Formula  Symmetry  Case  Method  Remark  Calculated bandgap energy [eV]  measured
rhombohedral AsSSc2(11-20) slab  R-3m, #166  7.5 Å thin film  HSE06  -  0.00  -
hexagonal GaNNb2  P6_3/mmc, #194  -  HSEsol  -  0.00  -
InAl2Ga2P3As2  Cm  -  TASK  -  2.32  -
cubic InMgScZn(110) slab  F-43m, #216  7.2 Å thin film  HISS  -  0.00  -
tetragonal Ba5Se4Te  I4/m, #87  -  r2SCAN  -  2.25  -
monoclinic AlCs2GaH4  Pm, #6  -  RS-DDH  -  1.71  -
monoclinic AgAu2Pd3Sn6  C2/m, #12  -  HSE06  -  0.00  -
Fe2Si4Zr3  -  (010) slab, around 8 Å in thickness, indices relative to the ordered structure's axes, outermost Fe exchanged for Co  HSE06  -  0.00  -
tetragonal Ga2PSb(110) slab  I-42d, #122  8.2 Å thin film  PBEsol+D3(BJ)  doubtful: the result may owe much to the strain of another method's geometry  0.94  -
Cu2MnRb2Te4  -  (110) slab, around 8 Å in thickness, indices relative to the ordered structure's axes, outermost Te exchanged for S  PBEsol  -  0.00  -
PtNi2Cu3  Cm  (010) surface, 5.2 Å film  HSE03  -  0.00  -
tetragonal Nb5Ta3  P4/mmm, #123  -  HSE06  -  0.00  -
monoclinic Cd3S5Zn2  C2, #5  -  HISS  -  2.94  -
monoclinic Ge4SSe3  P2_1/m, #11  two-dimensional structure, layer count 1  GW (G0W0@r²SCAN)  -  2.28  GeS0.25Se0.75 (alloy, Pnma): band gap 1.27 eV (nanostructure, diffuse reflectance)
monoclinic IS2SbSr  P2_1/m, #11  -  r2SCAN  -  2.03  -
monoclinic Al8CoCu2  C2/m, #12  -  HSEsol  -  0.00  -